Simulation summary

We ran GW (G₀W₀@PBEsol) on TiSiC₂ (P3m1, #156) (+3% biaxial strain in the (0001) plane, other dimensions held) and found that its calculated smallest direct gap is 1.930 eV.

When HfO2 (monoclinic, P21/c) is measured, the smallest direct gap is 5.61 eV (powder, 300 K, diffuse reflectance). We ran r2SCAN+rVV10 on cubic HfO₂ (Fm3̄m, #225) and found that its calculated smallest direct gap is 4.338 eV.